Simulation summary

## Ca2Cu3, (10-10) film, about 11 Å thick, with Eu for the outermost Ca
GGA-PBEsol results
maximum site-projected spin moment: 6.907 μB

## RbHS (space group P21/m), neutral H vacancy, 36-atom cell
r²SCAN results
remark: doubtful: differences from other cells or methods may come from unequal k-meshes, smearings or other settings
maximum site-projected spin moment: 0.506 μB

## Cs2UI2Br4 (space group I4/mmm)
HSE06 results
maximum site-projected spin moment: 1.980 μB

## LiCrGe2O6 (space group C2/c)
HISS results
maximum site-projected spin moment: 2.565 μB
experimental value: LiCrGe2O6 (monoclinic pyroxene, low-temperature, P21/c): ordered moment = 2.33 μB (powder, for Cr, neutron diffraction)

## FeBi2HfO6 (space group P21/c)
HSE06 results
maximum site-projected spin moment: 3.591 μB

## Cs2TlTiCl6 (space group R-3), neutral Cs monovacancy, 30-atom supercell
r²SCAN results
remark: doubtful: the run may have ended in a false, metastable or unconverged electronic or spin state
maximum site-projected spin moment: 0.851 μB

## K2TiSnO6 (space group P4mm)
HISS results
maximum site-projected spin moment: 0.574 μB

## CaCoOS (space group Cmc21)
Hartree-Fock results
maximum site-projected spin moment: 2.713 μB
experimental value: CaCoOS (P63mc): ordered moment = 2.72 μB (for Co, 8 K, neutron powder diffraction)

## (100)-oriented YScCr2O8 surface (space group I-4m2), 3.5 Å thick
HSE06 results
maximum site-projected spin moment: 0.855 μB

## H2Cu3O2F4 (space group P21/c)
AM05 results
remark: not the ground state
maximum site-projected spin moment: 0.539 μB

## Sr2CuGe2O7 (space group P-421m)
SOGGA results
maximum site-projected spin moment: 0.618 μB

## YMn3Al4O12 (space group Im-3)
vdW-DF-cx+U results
remark: not the ground state
maximum site-projected spin moment: 3.870 μB

## α-NiMoO4 (space group C2/m)
r²SCAN results
maximum site-projected spin moment: 1.659 μB
experimental value: ordered moment = 1.45 μB (for Ni, 1.5 K, neutron powder diffraction)

## Fr2AgSbCl6 (space group Fm-3m), neutral H interstitial defect, 30-atom supercell
HSE06 results
remark: doubtful: two programs disagree under PBEsol
maximum site-projected spin moment: 0.832 μB

## double perovskite barium holmium tantalate
SCAN+rVV10 results
maximum site-projected spin moment: 3.931 μB

## cupric molybdate (space group C2/c)
MS0 results
maximum site-projected spin moment: 0.691 μB

## CdI2-type VBr2 (space group P-3m1), sheet, 2 layers
HSE06+D3 results
remark: not the ground state
maximum site-projected spin moment: 2.697 μB

## MnPt2Se6 (space group C2/m)
PBEsol+U+SOC results
maximum site-projected spin moment: 3.904 μB
maximum absolute local orbital moment: 0.014 μB

## Rb3NaW2O8 (space group P-3m1), substitutional H on the O site (2-fold site), substituted fraction x = 1/16
r²SCAN results
remark: doubtful
maximum site-projected spin moment: 0.262 μB

## VPt3S3Se5 (space group Cm), isolated sheet, 1 monolayer
HSE06+D3(BJ) results
maximum site-projected spin moment: 1.238 μB

## Mg2Cr2O7 (space group C2/m)
HSEsol results
maximum site-projected spin moment: 1.010 μB

## (100)-oriented copper(II) niobate surface (space group P-1), 7.3 Å thick
r²SCAN results
remark: not the ground state
maximum site-projected spin moment: 0.680 μB

## (100)-oriented SrMoNiP2 surface (space group I-4m2), 3.9 Å thick
TM results
remark: doubtful: differences from other cells or methods may come from unequal k-meshes, smearings or other settings
maximum site-projected spin moment: 1.304 μB

## Mg6Ti11BiO30 (space group P1)
OFR2 results
maximum site-projected spin moment: 0.188 μB

## (001)-oriented Rb2VSe5 surface (space group C2), 9.8 Å thick
r2SCAN+rVV10 results
remark: not the ground state
maximum site-projected spin moment: 0.000 μB

## Sr4RuFe3O12 (space group P4/mmm)
GGA-PBEsol results
maximum site-projected spin moment: 3.089 μB

## ferroelectric lithium metaniobate, substitutional Re on the Nb site, substituted fraction x = 1/8
r²SCAN results
remark: doubtful
maximum site-projected spin moment: 1.000 μB

## chromium sesquioxide (space group Immm)
PBEsol+SOC results
remark: not the ground state
maximum site-projected spin moment: 2.824 μB
maximum absolute local orbital moment: 0.034 μB
experimental value: Cr2O3 (corundum, R-3c): ordered moment = 2.76 μB (for Cr)

## copper metagermanate (space group P21/c)
r2SCAN+D3(BJ) results
maximum site-projected spin moment: 0.698 μB

## Sr2RuAlO6 (space group Fm-3m), substitutional La on the Sr site, substituted fraction x = 1/8
r²SCAN results
remark: not the ground state
maximum site-projected spin moment: 1.818 μB

## Ca2MnBr6 (space group P-31m)
r2SCAN+rVV10 results
maximum site-projected spin moment: 4.622 μB

## perovskite KNiF3 (space group Pm-3m)
LDA results
maximum site-projected spin moment: 1.418 μB
experimental value: ordered moment = 2.2 μB (cubic, for Ni, 4.2 K)